In experiments on unstrained As (A7, R-3m), the highest zone-centre phonon is 257 cm⁻¹ (A1g mode, approximate, Raman spectroscopy). Within DFT (LDA), rhombohedral As (+1% uniaxial strain along [1-100]) (remark: without LO-TO splitting) is found to have a highest zone-center phonon of 235 cm-1.
Within SG4, CaPb₂Te₃ in C2/c (remark: doubtful: it includes the strain energy of another functional's geometry) is found to have a formation energy of -0.74 eV/atom.
Sr3MnN3 in P63/m (+1% biaxial strain in the (0001) plane) was studied in hybrid DFT (HSE06), where its magnetic moment equals 0.29 μB/atom.
Within DFT-PBEsol, UTi₂ in Fd3̄m is found to have an elastic Debye temperature of 236.5 K.
Within optB88-vdW, NiPtO₄ in P3̄m1 (-1% uniaxial strain along [0001]) (remark: doubtful: the gap is so narrow that the bands may be inverted) is found to have a hole mass (harmonic mean over directions) of 2.645 m_e.
CaCrRh₂ in P4/mmm (at 9 GPa) was studied in DFT-PBEsol, where its density of states within about 0.2 eV of the Fermi level equals 0.762 states/eV per atom, its mean Fermi velocity equals 3.344 10⁵ m/s, its spin polarisation near the Fermi level equals 28.83 %, its largest spin moment on one atom equals 1.759 μB, its magnetocrystalline anisotropy (positive for an easy axis) equals 0.066 meV/atom and its magnetocrystalline anisotropy per volume (positive for an easy axis) equals 0.711 MJ/m³.
AgAu₅Ga₂Bi₂ in P3m1 was studied in PET-OMat-S (machine-learned potential), where its elastic constant C11 equals 83.30 GPa, its elastic constant C12 equals 80.54 GPa, its elastic constant C13 equals 47.46 GPa, its elastic constant C33 equals 69.99 GPa and its elastic constant C44 equals 4.56 GPa.
Ba₂Sc₂O₅ in P4/mmm was studied in r2SCAN+rVV10, where its volume equals 15.6 Å³/atom.
YSO in Cm was studied in DFT-PBEsol (remark: without LO-TO splitting), where its highest zone-center phonon equals 647 cm-1.
InAl₃S₄ in P6₃mc (+3% biaxial strain in the (0001) plane) was studied in rev-vdW-DF2 (remark: doubtful: two programs disagree under rev-vdW-DF2), where its energy relative to the unstrained cell equals 14.49 meV/atom.
Co₂PtCu₂ in R3̄m was studied in EAM (force field), where its bulk modulus equals 152 GPa.
Within SevenNet-0 (machine-learned potential), MoP2 in Cmc21 (+0.8% biaxial strain in the (001) plane) is found to have a volume of 15.0 Å³/atom.
NaInBi in P1 was studied in DFT-PBEsol, where its theoretical band gap equals 0.00 eV.
SrMoFeP₂ in I4̄m2 was studied in DFT (r2SCAN), where its elastic constant C13 equals 59.03 GPa, its elastic constant C33 equals 108.1 GPa, its elastic constant C44 equals 26.69 GPa, its largest spin moment on one atom equals 2.461 μB, its Poisson's ratio (Hill average) equals 0.313 and its longitudinal speed of sound in a polycrystal equals 5.071 km/s.
PtAuO₂ in P2/m was studied in DFT (r2SCAN), where its volume equals 14.2 Å³/atom.
SnAu2GeP4 in I-42m was studied in rMS-RPBEl, where its volume equals 22.1 Å³/atom.
Within HSEsol, La2Pt8NiPd in P6/mmm (-2% biaxial strain in the (10-10) plane) is found to have a density of states within about 0.4 eV of the Fermi level of 0.530 states/eV per atom.
Experiment gives unstrained V3Au (Pm-3m) a volume of 15.57 Å³/atom (diffraction). Within MS-PBEl, A15 V3Au in Pm-3n (-0.5% uniaxial strain along [001]) is found to have a volume of 14.1 Å³/atom.
TaNbAs2 in Imm2 (+1.2% biaxial strain in the (001) plane) was studied in PET-OMat-S (machine-learned potential), where its lowest optical phonon at the zone centre (negative if imaginary) equals 129.5 cm⁻¹.
SrLaAgSe₃ in C2/m was studied in PBEsol+D3(BJ), where its theoretical band gap equals 0.92 eV.
Within OFR2, Y₄PtGa₃ in Imm2 is found to have a density of states within about 0.2 eV of the Fermi level of 0.668 states/eV per atom.
Experiment gives SnO (P4/nmm) a smallest direct gap of 2.27 eV. SnO in P63mc was studied in SOGGA, where its theoretical smallest direct gap equals 1.466 eV.
Within DFT-PBEsol, Cu3AuMg6 in Amm2 is found to have a formation energy of -0.17 eV/atom.
CrPt4Au3 in I4/mmm was studied in DFT-PBEsol, where its density of states within about 0.2 eV of the Fermi level equals 0.771 states/eV per atom, its spin polarisation near the Fermi level equals 25.31 %, its largest spin moment on one atom equals 2.721 μB, its magnetocrystalline anisotropy (positive for an easy axis) equals -0.405 meV/atom, its magnetocrystalline anisotropy per volume (positive for an easy axis) equals -4.202 MJ/m³ and its orbital moment of the most magnetic element equals 0.034 μB.
Within hybrid DFT (HSE06), ZnInAsSe in R3m (+4.5% biaxial strain in the (0001) plane, other dimensions held) is found to have a theoretical band gap of 0.76 eV.
Within DFT-PBEsol, HgGeTe in C2/m (at 1.5 GPa) is found to have a volume of 27.2 Å³/atom.
Within DFT (r2SCAN), W3Mo2Ru3 in Pm (at 5 GPa) is found to have a longest distance from W to its first shell of neighbours of 3.398 Å and a change in volume of -1.607 %.
Within SCAN, a nanosheet of Hg₆TeS₃Se₂ is found to have a theoretical smallest direct gap of 0.429 eV.
Within N12, LiBa₂CuO₄ in P4/mmm is found to have a lowest optical phonon at the zone centre (negative if imaginary) of 74.30 cm⁻¹.
Ti₂CoCuAl₄ in R3̄m was studied in OFR2, where its density of states within about 0.2 eV of the Fermi level equals 0.799 states/eV per atom.
Within hybrid DFT (HSE06), Li₃AsO₄ in P4̄3n (-3% biaxial strain in the (001) plane) is found to have an onset of strong absorption (10 per μm) of 6.997 eV, a reflectance at 589 nm of 6.090 %, a refractive index at 589 nm of 1.655, an extinction coefficient at 589 nm of 0.000, a refractive index at 193 nm of 1.918 and an extinction coefficient at 193 nm of 0.002.
Pb₃SeO₆ in R3̄ was studied in hybrid DFT (HSE06), where its electron effective mass equals 0.52 m_e.